formula  symmetry  theory  result  experiment
Ru2TiGe  Fm-3m  vdW-DF2  volume 15.1 A^3/atom  -
indium telluride (InTe)  Fm-3m  optB88-vdW  ΔE_f -0.31 eV atom⁻¹  InTe (I4/mcm): formation enthalpy = -71.2 kJ/mol (298.15 K, direct synthesis in a calorimetric bomb)